formula, symmetry, case, measured, theory, remark, result
NbTaCN, P3m1, -2.4% biaxial strain in the (0001) plane, -, DFT (PBE), -, lattice constant a 3.189 Å; lattice constant c 6.030 Å; density 9.379 g/cm³; mean distance to the nearest neighbour 2.039 Å; shortest distance from C to its first shell of neighbours 2.042 Å; longest distance from C to its first shell of neighbours 2.076 Å
LaYBr3Cl3, P-6, +1.5% biaxial strain in the (0001) plane, -, DFT (PBE), -, lattice constant a 7.974 Å; lattice constant c 4.146 Å; density 4.175 g/cm³; mean distance to the nearest neighbour 2.925 Å; shortest distance from La to its first shell of neighbours 3.035 Å; longest distance from La to its first shell of neighbours 3.175 Å
WGeO4, Pnna, -1% biaxial strain in the (010) plane, -, r2SCAN meta-GGA, -, lattice constant a 5.491 Å; lattice constant b 11.47 Å; lattice constant c 4.937 Å; density 6.847 g/cm³; mean distance to the nearest neighbour 1.869 Å; shortest distance from W to its first shell of neighbours 1.815 Å
AgEuSbS₃, P2₁/c, -, -, PBE+U, -, lattice constant a 6.027 Å; lattice constant b 12.62 Å; lattice constant c 8.028 Å; β of the conventional cell 91.40 °
HfNbTi2O8, Cmm2, at 5 GPa, -, DFT (PBEsol), -, lattice constant a 6.566 Å; lattice constant b 6.633 Å; lattice constant c 6.050 Å; density 6.240 g/cm³; mean distance to the nearest neighbour 1.968 Å; shortest distance from O to its first shell of neighbours 1.928 Å
SnGe₁₃, Cm, -3% biaxial strain in the (010) plane, -, DFT (PBE), -, lattice constant a 17.40 Å; lattice constant b 4.201 Å; lattice constant c 9.789 Å; density 5.318 g/cm³; mean distance to the nearest neighbour 2.459 Å; shortest distance from Sn to its first shell of neighbours 2.597 Å
ZnScInO₄, R3m, -, -, DFT (PBEsol), -, lattice constant a 3.401 Å; lattice constant c 26.43 Å; density 5.443 g/cm³; mean distance to the nearest neighbour 2.029 Å; shortest distance from Zn to its first shell of neighbours 1.970 Å; longest distance from Zn to its first shell of neighbours 2.036 Å
Sn₂VS₆, P3̄m1, +1.5% uniaxial strain along [0001], -, rev-vdW-DF2, -, lattice constant a 3.562 Å; lattice constant c 17.52 Å; density 4.147 g/cm³; mean distance to the nearest neighbour 2.519 Å; shortest distance from Sn to its first shell of neighbours 2.562 Å; longest distance from Sn to its first shell of neighbours 2.562 Å
Ta5NbN6, Cm, -2% uniaxial strain along [010], -, DFT (PBE), -, lattice constant a 10.51 Å; lattice constant b 5.730 Å; lattice constant c 5.257 Å; density 13.10 g/cm³; mean distance to the nearest neighbour 2.091 Å; shortest distance from N to its first shell of neighbours 2.055 Å
WC-type ZrS, P6̄m2, -, "a = 3.446, c = 3.445 Å (powder)", DFT (PBEsol), -, lattice constant a 3.413 Å; lattice constant c 3.429 Å; density 5.917 g/cm³; mean distance to the nearest neighbour 2.612 Å
Pt₃ZrSi₂Ge₂, Pm, -, -, r2SCAN meta-GGA, -, lattice constant a 5.780 Å; lattice constant b 3.749 Å; lattice constant c 6.296 Å; density 10.69 g/cm³; mean distance to the nearest neighbour 2.486 Å; β of the conventional cell 91.08 °
PdCoSi₂, P2₁, +1% biaxial strain in the (001) plane, -, DFT (PBE), -, lattice constant a 4.687 Å; lattice constant b 4.710 Å; lattice constant c 4.596 Å; density 7.256 g/cm³; mean distance to the nearest neighbour 2.400 Å; shortest distance from Pd to its first shell of neighbours 2.434 Å
NbTaMgO₆, P4₂nm, -, -, DFT (PBEsol), -, lattice constant a 4.726 Å; lattice constant c 9.165 Å; density 6.395 g/cm³; mean distance to the nearest neighbour 1.988 Å
MoSTe, R3m, -, -, r²SCAN+D3(BJ), -, lattice constant a 3.350 Å; lattice constant c 19.52 Å; density 6.711 g/cm³; mean distance to the nearest neighbour 2.518 Å; shortest distance from Te to its first shell of neighbours 2.708 Å; longest distance from Te to its first shell of neighbours 2.708 Å
CrMgO₄, Cmcm, -1% uniaxial strain along [001], "CrMgO4 (Cmcm): a = 5.497, b = 8.368, c = 6.147 Å (diffraction, on the paper's own axes)", DFT (PBEsol), -, lattice constant a 5.487 Å; lattice constant b 8.341 Å; lattice constant c 6.298 Å; density 3.233 g/cm³; mean distance to the nearest neighbour 1.713 Å; shortest distance from Mg to its first shell of neighbours 2.071 Å
SnGe, P2, -, -, DFT (PBEsol), -, lattice constant a 3.050 Å; lattice constant b 23.18 Å; lattice constant c 4.115 Å; density 7.038 g/cm³; mean distance to the nearest neighbour 2.784 Å; β of the conventional cell 111.4 °
Zn₃CdS₃Se, Cm, +0.8% biaxial strain in the (001) plane, -, DFT (PBE), -, lattice constant a 14.89 Å; lattice constant b 4.002 Å; lattice constant c 6.883 Å; density 4.445 g/cm³; mean distance to the nearest neighbour 2.399 Å; shortest distance from Se to its first shell of neighbours 2.492 Å
Ruddlesden-Popper SnSr₂O₄, I4/mmm, +1% biaxial strain in the (001) plane, "unstrained SnSr2O4 (K2MgF4 type, I4/mmm): a = 4.037, c = 12.53 Å", r2SCAN meta-GGA, -, lattice constant a 4.103 Å; lattice constant c 12.58 Å; density 5.613 g/cm³; mean distance to the nearest neighbour 2.153 Å; shortest distance from O to its first shell of neighbours 2.052 Å; longest distance from O to its first shell of neighbours 2.056 Å
Co₃Zr₃C₅, P6₃/mmc, -, -, DFT (PBE), -, lattice constant a 3.279 Å; lattice constant c 26.46 Å
HgCd₃S₂Se₂, Pmm2, +0.75% biaxial strain in the (100) plane, -, DFT (PBEsol), -, lattice constant a 4.189 Å; lattice constant b 4.255 Å; lattice constant c 11.98 Å; density 5.908 g/cm³; mean distance to the nearest neighbour 2.573 Å; shortest distance from Hg to its first shell of neighbours 2.569 Å
Ga₃Ti₂Hf₃, P6₃/mcm, -1.2% biaxial strain in the (0001) plane, -, r2SCAN meta-GGA, -, lattice constant a 7.728 Å; lattice constant c 5.474 Å; density 9.858 g/cm³; mean distance to the nearest neighbour 2.704 Å; shortest distance from Ti to its first shell of neighbours 2.730 Å; longest distance from Ti to its first shell of neighbours 2.737 Å
Zr2NbWC4, C2/m, -2.4% uniaxial strain along [100], -, r2SCAN meta-GGA, -, lattice constant a 10.47 Å; lattice constant b 3.234 Å; lattice constant c 5.583 Å; density 9.046 g/cm³; mean distance to the nearest neighbour 2.236 Å; shortest distance from Zr to its first shell of neighbours 2.304 Å
WHfSbP, Imm2, -2.4% biaxial strain in the (001) plane, -, DFT (PBE), -, lattice constant a 3.342 Å; lattice constant b 3.566 Å; lattice constant c 12.40 Å; density 11.57 g/cm³; mean distance to the nearest neighbour 2.559 Å; shortest distance from Sb to its first shell of neighbours 2.738 Å
CuO, P4₂/mmc, at 6 GPa, CuO (C2/c) at ambient pressure: density = 6.45 g/cm³ (298 K), DFT (PBE), -, lattice constant a 2.903 Å; lattice constant c 5.167 Å; density 6.069 g/cm³; mean distance to the nearest neighbour 1.943 Å; shortest distance from O to its first shell of neighbours 1.943 Å; longest distance from O to its first shell of neighbours 1.943 Å
NbMnAgO₄, P4₁22, -, -, PBE+U, -, lattice constant a 6.611 Å; lattice constant c 8.724 Å
RuCo2PtSi8, R3m, -, -, DFT (PBE), -, lattice constant a 3.860 Å; lattice constant c 39.71 Å; density 6.210 g/cm³; mean distance to the nearest neighbour 2.343 Å; shortest distance from Co to its first shell of neighbours 2.250 Å; longest distance from Co to its first shell of neighbours 2.364 Å
Mo₂O₃S₃, C2/m, -, -, DFT (PBEsol), -, lattice constant a 8.463 Å; lattice constant b 9.337 Å; lattice constant c 3.761 Å; density 3.756 g/cm³; mean distance to the nearest neighbour 2.047 Å; β of the conventional cell 90.03 °
Au₅Ca, F4̄3m, -1% biaxial strain in the (111) plane, "unstrained Au5Ca (C15b, F-43m): a = 7.747 Å", DFT (PBEsol), -, lattice constant a 7.693 Å; density 14.96 g/cm³; mean distance to the nearest neighbour 2.860 Å; shortest distance from Au to its first shell of neighbours 2.696 Å; longest distance from Au to its first shell of neighbours 3.372 Å; strain normal to the (111) plane 0.921 %
TiHfSr₂O₆, Pmm2, -, -, r2SCAN meta-GGA, -, lattice constant a 4.026 Å; lattice constant b 7.971 Å; lattice constant c 4.057 Å; density 6.346 g/cm³; mean distance to the nearest neighbour 2.103 Å
ZnMnO₂, P3m1, -0.8% uniaxial strain along [1-100], -, DFT (PBEsol), not the ground state, lattice constant a 3.282 Å; lattice constant c 10.66 Å; density 5.059 g/cm³; mean distance to the nearest neighbour 2.003 Å; shortest distance from O to its first shell of neighbours 1.982 Å; longest distance from O to its first shell of neighbours 2.044 Å
Ga2NAs, P3m1, -, -, DFT (PBEsol), -, lattice constant a 3.571 Å; lattice constant c 6.024 Å; density 5.700 g/cm³; mean distance to the nearest neighbour 2.090 Å
PbFCl, F4̄3m, -, "PbFCl (matlockite, P4/nmm): density = 7.12 g/cm³ (microbalance)", DFT (PBE), -, lattice constant a 6.614 Å; density 6.007 g/cm³; mean distance to the nearest neighbour 2.864 Å